Na6Ga3Al3Te4O24 in I-43d, element: Na by r2SCAN => binding energy Eb of the least strongly bound sodium atom 5.78 eV, voltage to remove the most loosely bound sodium atom 5.78 V, effective volume of the most weakly bound Na atom 0.4 Å³, change in net cell magnetisation due to a single neutral Na vacancy 0.97 Bohr magnetons, initial Na extraction voltage 5.78 V
SnFe6Sb in No. 187 by r2SCAN => maximum local moment m_max 2.77 Bohr magnetons, spontaneous magnetization 1.64 T, absolute DOS spin polarization at EF 44 %, energy change from FM to the most stable non-FM ordering 51.5 meV per magnetic atom
Sn3NiCo(100) surface in No. 62 by r2SCAN => ΔE_NH3* (r2SCAN) -0.37 eV
Al6Co2BeO12 in No. 166 by r²SCAN+U => maximum local moment m_max 2.59 Bohr magnetons, spontaneous magnetization 0.00 T, energy change from FM to the most stable non-FM ordering -6 meV per magnetic atom
Cu3S2(100) surface in No. 113 by r2SCAN => specific surface energy 0.55 J/m2
Y8Rh3Pd21 in P4/mmm by r2SCAN => formation energy per atom -0.81 eV per atom
Ir4Hf3Si4 in No. 71 by LDA => V/N 15.1 Å³/atom
Ti5Li11O16 in No. 2 by r2SCAN => formation energy per atom -2.76 eV per atom
ordered Mg0.5Cd0.5Te in No. 33 by r²SCAN+rVV10, without spin-orbit coupling, over all directions => electron effective mass m* 0.17 m0
Sb(N3)3 in P-1 by G0W0 with spin-orbit coupling => calculated electronic band gap 4.28 eV
Li2LaGdNb20O32 in P1 by r2SCAN => formation energy per atom -2.58 eV per atom
Zr2N2Po in P-3m1 by r²SCAN+rVV10 => formation energy per atom -1.57 eV per atom
IrGe4As3 in No. 1 by r²SCAN+rVV10 => calculated electronic band gap 0.79 eV
PdCa8Ge11O32 in No. 12 by HSE06 => V/N 11.7 Å³/atom
pseudowollastonite-type SrGeO3 by G0W0@r²SCAN => calculated Eg (G0W0) 6.43 eV; vs expt.: band gap 5.2 eV (optical transmission)
ordered ZrW0.75Mo1.25(0001) surface in No. 187 by r2SCAN => specific surface energy 2.82 J/m2
Ti10Li4NaB24 in No. 191 by r2SCAN => modulus of rigidity (G) 62 GPa, elastic modulus (E) 148 GPa
Sc2HfC3 in Immm by r2SCAN => V/N 12.7 Å³/atom
Be3Zn2Ge2Si3N10 in No. 26, carriers: electrons by HSE06 with spin-orbit coupling where it matters => electron effective mass m* 0.44 m0
Li6Zn4Si3O13 in P63, (11-20) surface by r2SCAN => valence band maximum below the vacuum level 5.50 eV
ZnBeTe2 in R3m by r2SCAN => modulus of rigidity (G) 32 GPa, elastic modulus (E) 79 GPa
PdZn3O4 in No. 131 by r2SCAN => B0 157 GPa
Nb2Ti2Cu3O12 in No. 201 by r²SCAN+U => density ρ 5.35 g/cc
Cd2NbTi2N2 in No. 160 by r2SCAN => V/N 13.9 Å³/atom
weberite-type NbGd3O7(011) surface in No. 63 by band alignment (HSE06, as a correction to r²SCAN+rVV10) (remark: the crystal distorts in a learned potential) => lower of the HSE06 electron and hole injection barriers from InP 1.41 eV, HSE06 valence band offset (hole barrier) from InP at the most stable surface 1.41 eV, E_CBM − E_CBM(InP) for the most stable facet in HSE06 1.47 eV
Ge15Se2 in No. 164 by r²SCAN+rVV10 => density ρ 5.27 g/cc, formation energy with respect to competing phases 34 meV/atom, cohesive energy of the solid 3.92 eV per atom
IrMg3O6 in No. 148 by r2SCAN => B0 144 GPa
CsPtAu2Ga4 in P4/mmm by r²SCAN+rVV10 => calculated electronic band gap 0.00 eV
Al2Mg2Si6C7O3(11-20) surface in No. 164 by r²SCAN+rVV10 => valence band maximum below the vacuum level 4.79 eV
NiPr(010) surface in No. 63, without spin polarization by r2SCAN => workfunction 2.46 eV
Pt5NbSi(112) surface in No. 123 by r²SCAN+rVV10 => workfunction 5.30 eV
Mg3YSrLiN4 in No. 11 by HSE06 => calculated min. direct gap 2.97 eV, calculated electronic band gap Eg with SOC included 2.94 eV